Within DFT (LDA), ZnAu2Al intermetallic (space group P63/mmc, no. 194) is found to have a V/N of 16 Å³ per atom.
Zn3MgS2Te2 (space group Pm, no. 6) was studied in DFT-r2SCAN (remark: without LO-TO splitting), where its highest optical phonon frequency at Γ equals 368 1/cm.
ScZnRhO4 (space group Imma) was studied in r²SCAN+D3(BJ) (remark: doubtful), where its static dielectric constant equals 13.
Within PBEsol+D3(BJ), InTlRbCsTe2 (space group Pm, no. 6) is found to have an average electron effective mass of 0.82 mₑ.
In the lab, Cd0.5Zn0.5Te (alloy, F-43m) shows a thermal conductivity of 2.473 W/(m K) (295 K, photopyroelectric diffusivity and effusivity). Within PET-OMat-S+D3(BJ) (machine-learned potential), ZnCdTe2 (space group P-4m2) is found to have a mean κ_lat (T = 300 K) of 5.450 W/m·K, a phonon thermal conductivity perpendicular to the c-axis at 300 K of 5.668 W/m·K, a κL along the c axis at 300 K of 5.014 W/m·K and an orientation-averaged phonon thermal conductivity at 300 K for isotopically pure material of 5.568 W/m·K.
YZn2Ge (yttrium zinc germanide) (space group P4/mmm, no. 123) (+2.4% biaxial strain in (001), no Poisson relaxation) was studied in PET-OMAD-S (machine-learned potential) (remark: without LO-TO splitting), where its highest optical phonon frequency at Γ equals 207 1/cm.
Within DFT-HSE06, In3BN2P2 (space group P-4m2, no. 115) is found to have a lowest Γ-point phonon frequency excluding acoustic modes (imaginary reported as negative) of 76.15 1/cm.
Within PET-MAD-S 1.6 (machine-learned potential), In5AlAs3Bi3 (space group P3m1, no. 156) (at the lattice parameters of In5AlAs3Sb3) is found to have a lowest Γ-point phonon frequency excluding acoustic modes (imaginary reported as negative) of 20.53 1/cm.
Within WC, V2Rb2BrCl5 (space group Amm2, no. 38) (remark: not the ground state; doubtful) is found to have a net magnetization of 0.5 μB/atom.
L12 Pt3Ge (space group Pm-3m) was studied in vdW-DF-cx, where its V/N equals 15 Å³ per atom.
Cd4SSe2Te (space group R3m) was studied in DFT-PBEsol, where its incompressibility equals 50 GPa.
SrPt3O6 (space group Cmmm) was studied in BEEF-vdW, where its mean density of states in a window of roughly ±0.2 eV centred on EF equals 0.142 states/eV per atom.
HfAuZnIn intermetallic (space group F-43m, no. 216) was studied in DFT-PBEsol, where its V/N equals 18 Å³ per atom.
Within EAM (force field), TiNi5 intermetallic (space group Cmmm, no. 65) is found to have a V/N of 12 Å³ per atom.
K4Se3S (space group P3m1) was studied in DFT-HSE06, where its calculated energy gap equals 2.1 eV.
Within DFT-HSE06, InGa2AlAs4 (indium gallium aluminum arsenide) (space group Amm2, no. 38) is found to have a calculated Eg^dir of 1.144 eV.